Task: estimate the PBE+D3 result for PbF2 (No. 225).
Answer: C33 105 GPa, C44 20.9 GPa and C66 20.9 GPa
In experiments on it, the C44 is 20.84 GPa (single crystal, single-crystal elastic measurement).

Task: estimate the HSE06+D3 result for ZrCl3 (No. 193).
Answer: calculated min. direct gap 1.19 eV

Q: What does PBEsol give for K2Si2O5 (Cc)?
A: The calculated min. direct gap is 4.44 eV.

Q: What does r²SCAN+rVV10 give for YbAgGe (No. 189)?
A: The net spin moment is 0.1 μB per atom.

Q: What does HSEsol give for Rh2FeSn (I4/mmm)?
A: The mean atomic volume is 15 Å³/atom.

Task: estimate the B3LYP result for hexagonal PtPb.
Answer: formation energy -0.4 eV/atom
In experiments on it, the formation enthalpy is -69.39 kJ/mol (high-temperature direct synthesis calorimetry).

Q: What does optB86b-vdW give for KSbSe2 (P-1)?
A: The lattice parameter along the a axis is 6.436 Å, the lattice constant b is 6.414 Å, the cell parameter along the c axis is 12.482 Å, the unit cell angle ∠(b, c) is 99.29 deg, the lattice parameter β is 99.38 deg and the γ is 102.94 deg.

Q: What does r²SCANh give for 1T-TiS2 (P-3m1)?
A: The mean atomic volume is 20 Å³/atom.
Experiment gives TiS2 (P-3m1) a volume of 19.14 Å³/atom (diffraction).

Q: What does HSE06+D3 give for wulfenite (PbMoO4) (No. 88) (remark: D3 may have made this false; the highest of several in any direction)?
A: The LO(Γ) frequency is 930 cm-1.

Task: estimate the SCAN result for BaZnF4 (Cmc21).
Answer: formation energy -3.4 eV/atom

Task: estimate the r²SCAN+rVV10 result for MoPt2-type VPt2 (remark: in its own antiferromagnetic order).
Answer: net spin moment 0.0 μB per atom

Q: What does r²SCAN+D3 give for Eu3Sb4S9 (No. 62)?
A: The net spin moment is 1.3 μB per atom.